## MgZn3SnO6 (R3m), -0.5% uniaxial strain along [1-100]
SevenNet-l3i5 (machine-learned potential) results
volume: 12.3 Å³/atom

## orthorhombic Sr2HfPbO6 (Amm2)
MACE-MPA-0 (machine-learned potential) results
volume: 15.1 Å³/atom

## rhombohedral ordered CdSe0.5Te0.5 (R3m)
Stillinger-Weber (force field) results
volume: 30.7 Å³/atom

## trigonal Mg3Sb2
PBEsol results
volume: 26.2 Å³/atom
lab value: volume = 26.18 Å³/atom (diffraction)

## β-brass (CuZn) (Pm-3m)
RPBE results
volume: 13.6 Å³/atom
lab value: volume = 12.77 Å³/atom (diffraction)

## rhombohedral ordered Ba0.5Sr0.5O (R-3m), biaxially strained by -4.5% in the (0001) plane
PBEsol+D3(BJ) results
volume: 17.2 Å³/atom

## rhombohedral ordered AlP0.25As0.5Sb0.25 (R3m), uniaxial [0001] strain of +1%
r2SCAN results
volume: 23.9 Å³/atom

## monoclinic ordered Zr0.5Ti0.5SeTe (P2/m)
PBE+D3(BJ) results
volume: 24.6 Å³/atom

## cubic BaTiO3, under 4 GPa
PBEsol results
volume: 12.3 Å³/atom
lab value: BaTiO3 (Pm-3m) at ambient pressure: volume = 12.86 Å³/atom (diffraction)

## tetragonal FeNi2 (I4/mmm)
PBE results
volume: 11.2 Å³/atom

## orthorhombic NbVN2 (Pmm2)
PBE results
volume: 9.8 Å³/atom

## PdHgPb4 (I422)
optB88-vdW results
volume: 27.2 Å³/atom

## rhombohedral Sc2Hf3C4N (R3m)
MACE-MPA-0 (machine-learned potential) results
volume: 12.6 Å³/atom

## monoclinic SnSi2O6 (C2), biaxially strained by +2.4% in the (100) plane
rigid-ion Morse (force field) results
remark: doubtful: it relaxed to a cell whose proportions differ from the given one's by over 8%
volume: 15.4 Å³/atom

## tetragonal CdGa2O4 (I-4)
MACE-MPA-0 (machine-learned potential) results
volume: 15.1 Å³/atom

## YSc3Al3N7 (R3m), +3.6% biaxial strain in the (0001) plane
PBEsol results
volume: 11.0 Å³/atom